Computed values

At the HSE06@PBE level, the gamma-tin difluoride (0 0 1) surface [#92] (8.2 Å thick film) shows a calculated smallest direct gap of 5.206 eV.
According to DFT-PBE, YSc2N3 [Immm] (remark: doubtful: it includes the strain energy of another functional's geometry) has a formation energy of -1.9 eV per atom.
According to DFT-PBEsol, a neutral missing gallium atom (v_{Ga}) (site 1 of 2) in InGaAlN₃ [#156] (supercell of 36 atoms) has a mean outward shift of the defect site's first shell of neighbours of 0.275 Å and a largest shift of a host atom of 0.300 Å.
According to DFT-PBEsol, high-temperature clinoenstatite (magnesium metasilicate) has a mean electronic relative permittivity of 2.824 and a long-wavelength refractive index (mean over directions) of 1.681. Experimentally, MgSiO3 (Pbca) has an electronic permittivity of 2.76 (along a, 60 K, polarised infrared reflectance). Experimentally, MgSiO3 (clinoenstatite, P21/c) has a refractive index of 1.66 (at 589 nm).